DFT results

Nb₃TaO₈ [No. 10] was studied in SevenNet-l3i5 (machine-learned potential), where its lowest zone-centre optic mode frequency (negative when imaginary) equals 74.62 cm-1.

AlGa₂PAs₂ [No. 6] was studied in GFN1-xTB (tight binding), where its lowest zone-centre optic mode frequency (negative when imaginary) equals 44.94 cm-1.

Ga₅In₂As₇ [No. 160] was studied in PET-OMAD-S (machine-learned potential), where its lowest zone-centre optic mode frequency (negative when imaginary) equals 27.51 cm-1.

Within DFT-PBEsol, TlAgI₂ [No. 140] (ε_biax = -0.5% in the (001) plane) is found to have a lowest zone-centre optic mode frequency (negative when imaginary) of 21.64 cm-1.

rutile SnO₂ [No. 136] (under uniaxial strain of +1.5% in the [001] direction) was studied in DFT (LDA), where its lowest zone-centre optic mode frequency (negative when imaginary) equals 64.98 cm-1.

AlInO₃ [No. 161] was studied in MACE-MPA-0+D3(BJ) (machine-learned potential), where its lowest zone-centre optic mode frequency (negative when imaginary) equals 140.2 cm-1.

B2 CsBr (ε_biax = -2.4% in the (110) plane) was studied in PET-OMAD-S (machine-learned potential), where its lowest zone-centre optic mode frequency (negative when imaginary) equals 64.01 cm-1.

Within SevenNet-l3i5 (machine-learned potential), ScYGaN3 [Cm] is found to have a lowest zone-centre optic mode frequency (negative when imaginary) of 100.8 cm-1.

Sc₂YN₃ [No. 164] (under uniaxial strain of -1% in the [0001] direction) was studied in DFT-PBEsol, where its lowest zone-centre optic mode frequency (negative when imaginary) equals 157.6 cm-1.

YMg₂PO₂ [No. 139] was studied in SevenNet-l3i5 (machine-learned potential), where its lowest zone-centre optic mode frequency (negative when imaginary) equals -92.95 cm-1.

Within DFT (LDA), InBr [No. 63] (under uniaxial strain of +2% in the [100] direction) is found to have a lowest zone-centre optic mode frequency (negative when imaginary) of 22.55 cm-1.

Within DFT-PBE, Y4As3F3 [P2/m] is found to have a lowest zone-centre optic mode frequency (negative when imaginary) of 31.19 cm-1.

SnTiS2Se2 [P3m1] (+1% biaxial strain in the (0001) plane, other dimensions held) was studied in rVV10, where its lowest zone-centre optic mode frequency (negative when imaginary) equals -25.11 cm-1.

Within PET-OMAD-S (machine-learned potential), MoW [No. 65] is found to have a lowest zone-centre optic mode frequency (negative when imaginary) of 151.8 cm-1.

Within DFT-PBEsol, AgCuCl₂ [No. 115] (pressurized to 2 GPa) (remark: doubtful) is found to have a lowest zone-centre optic mode frequency (negative when imaginary) of 28.40 cm-1.

SnGe₄Si [No. 156] (-2.25% (112̄0) biaxial strain, out-of-plane dimension fixed) was studied in DFT-PBE, where its lowest zone-centre optic mode frequency (negative when imaginary) equals 41.82 cm-1.

Within DFT-PBE, β-Ge₃N₄ [No. 176] is found to have a lowest zone-centre optic mode frequency (negative when imaginary) of 104.6 cm-1, an orientationally averaged electronic relative permittivity εr,∞ of 5.201 and a long-wavelength index of refraction (isotropic average) of 2.280. Experimentally, Ge3N4 (Fd-3m) has a refractive index of 2.4 (Brillouin scattering combined with laser ultrasonics).

Be₂MgAs₂ [No. 164] was studied in DFT-PBEsol, where its lowest zone-centre optic mode frequency (negative when imaginary) equals 96.80 cm-1, its orientationally averaged electronic relative permittivity εr,∞ equals 10.82 and its long-wavelength index of refraction (isotropic average) equals 3.290.

Ge₆SiO₈ [No. 186] was studied in DFT-PBE, where its lowest zone-centre optic mode frequency (negative when imaginary) equals -95.66 cm-1.

Within CHGNet 0.3.0 (machine-learned potential), Ca3In [Fm-3m] (+0.75% biaxial strain in the (111) plane) is found to have a lowest zone-centre optic mode frequency (negative when imaginary) of 66.83 cm-1.

SnHf₂O₆ [No. 164] (pressurized to 10 GPa) was studied in DFT-PBEsol, where its lowest zone-centre optic mode frequency (negative when imaginary) equals 95.25 cm-1.

Within Tersoff (force field), SiGe [Pmma] (+1.8% shear strain between [010] and [100]) is found to have a lowest zone-centre optic mode frequency (negative when imaginary) of 179.9 cm-1.

ZrHfS₄ [No. 115] was studied in DFT-PBEsol, where its lowest zone-centre optic mode frequency (negative when imaginary) equals -58.82 cm-1.

Within DFT-PBE, SbAlP2 [R3m] is found to have a lowest zone-centre optic mode frequency (negative when imaginary) of 55.99 cm-1.